Simulation summary

| Compound | Space group | Case | Theory | Remark | Maximum spin magnetic moment on a single atom [μB] | expt. |
|---|---|---|---|---|---|---|
| InMn2GaO6 | #146 | - | mBEEF | - | 4.388 | - |
| In6TiGa11Sb18 | #1 | - | optPBE-vdW | doubtful: the moment doesn't fit the electron count, so bands are partly filled on this k-mesh | 0.652 | - |
| KLi2NiO2 | #139 | - | HSE | - | 0.913 | - |
| cubic RbNiF3 | - | - | AM05 | - | 1.477 | - |
| SnBi11Se9O12 | Amm2 | - | r2SCAN+D3(BJ) | doubtful | 0.000 | - |
| La3CrAlS7 | #173 | - | SCAN+rVV10 | - | 3.641 | - |
| In2Ga3P4Sb | P1 | neutral In vacancy (site 1 of 2), 30-atom cell | r2SCAN+rVV10 | - | 0.469 | - |
| CuNb2O6 | - | slab model of the (100) surface, film thickness ~11 Å, plane indexed on the ordered lattice, S replacing the outermost O atoms | HSE | - | 0.766 | - |
| CsKNaUCl6 | #216 | - | HISS | - | 2.690 | - |
| K3NaFe2O8 | #164 | - | GGA-PBEsol | - | 1.226 | - |
| NiF3 | - | (11-20) film, about 10 Å thick, with Br for the outermost F | HSE03 | - | 1.713 | - |
| MgSnCoF6 | #149 | (11-20) surface plane, thickness t = 5.3 Å | HSE | - | 2.658 | - |
| orthorhombic BiFeO3 | - | (001) surface plane, thickness t = 10.7 Å | HSE | not the ground state | 4.061 | - |
| NiO | #166 | - | r²SCAN | - | 1.592 | ordered moment 1.94 μB (for Ni, 2 K, neutron powder diffraction) |
| MnFeTi3O8 | Cm | - | r²SCAN | not the ground state | 4.494 | - |
| HgZn2Se2Te | #156 | substitutional iron impurity at the zinc site (Fe_Zn) (next to 4 Se), on 1 of 8 sublattice sites | r²SCAN | - | 3.470 | - |
| Cs2HgI4 | #4 | neutral cesium self-interstitial (Cs_i), calculated in a cell of 28 atoms | r²SCAN | - | 0.273 | - |
| Cr2GaC | #160 | (11-20) surface plane, thickness t = 7.1 Å | GGA-PBEsol | doubtful: differences from other cells or methods may come from unequal k-meshes, smearings or other settings | 1.869 | - |
| RbKMnF6 | F-43m | (110) surface, 5.9 Å film | r2SCAN+rVV10 | - | 2.554 | - |
| Cs2VBr6 | Fm-3m | - | N12-SX | - | 0.977 | - |
| BaOsF6 | #166 | (11-20) surface plane, thickness t = 3.8 Å | r²SCAN | - | 1.210 | - |
| UO2Cl | - | 2D sheet | GGA-PBEsol | - | 0.837 | - |
| Ag2Cr3TaS8 | P2/m | - | SOGGA | not the ground state | 2.836 | - |
| W3ReSSe7 | #6 | - | HSE | - | 0.564 | - |